Cd2EuP2 (space group P-3m1), pressure: 6 GPa by PET-OMat-S (machine-learned potential) => volume per atom 21.5 A^3/atom
Bi2Te (space group P4/nmm), pressure: 2 GPa by PBE+D3(BJ) => volume per atom 28.8 A^3/atom
SnCuIn3 (space group Cm) by DFT-PBEsol => volume per atom 22.7 A^3/atom
zinc tin trioxide (ZnSnO3) (space group C2/m), +1% uniaxial strain parallel to [010] by DFT-PBEsol => volume per atom 12.3 A^3/atom
Ni2PtIrSi4 (space group Pm), +1% uniaxial strain parallel to [001] by DFT-r2SCAN => volume per atom 13.5 A^3/atom
Mg2Zn3O5 (space group R3m) by rigid-ion Morse (force field) => volume per atom 11.8 A^3/atom
NbCrPbBaO6 (space group F-43m) by DFT-PBEsol => volume per atom 12.5 A^3/atom
V2O5 (space group Cm) by DFT-PBE => volume per atom 12.6 A^3/atom; vs observed: V2O5 (Pmmn): volume = 12.91 Å³/atom (diffraction)